{"compound": "Al5As3Sb2", "space_group": "Cm, monoclinic", "method": "r2SCAN meta-GGA", "E_form [eV/atom]": -0.45}
{"compound": "CaPtP", "space_group": "P2_13, cubic", "method": "DFT (PBEsol)", "E_form [eV/atom]": -1.14}
{"compound": "Bi2Si3O9", "space_group": "P6_3/m, hexagonal", "method": "rev-vdW-DF2", "remark": "doubtful: it includes the strain energy of another functional's geometry", "E_form [eV/atom]": -2.41}
{"compound": "Rb2SbF5 (rubidium pentafluoroantimonate(III))", "space_group": "Cmcm, orthorhombic", "method": "DFT (PBEsol)", "E_form [eV/atom]": -2.63}
{"compound": "Mo2C (molybdenum hemicarbide)", "space_group": "Pnnm, orthorhombic", "method": "HSE06 hybrid DFT", "remark": "doubtful: it includes the strain energy of another functional's geometry", "E_form [eV/atom]": -0.14, "expt.": "Mo2C (phase not stated): formation enthalpy -11 kcal/mol (298 K, combustion calorimetry)"}
{"compound": "Ir3B2", "space_group": "Fdd2, orthorhombic", "method": "MACE-MPA-0 (machine-learned potential)", "E_form [eV/atom]": -0.20}
{"compound": "hexagonal gallium sesquisulfide", "method": "SevenNet-0 (machine-learned potential)", "E_form [eV/atom]": -0.66, "expt.": "Ga2S3 (Cc): formation enthalpy -516 kJ/mol (298 K, thermochemical tables)"}
{"compound": "hexagonal diuranium trinitride", "method": "DFT-LDA", "remark": "doubtful: it includes the strain energy of another functional's geometry", "E_form [eV/atom]": -1.56, "expt.": "U2N3 (Ia-3): formation enthalpy -169.4 kcal/mol, or -1.469 eV/atom (298 K, dissociation pressure)"}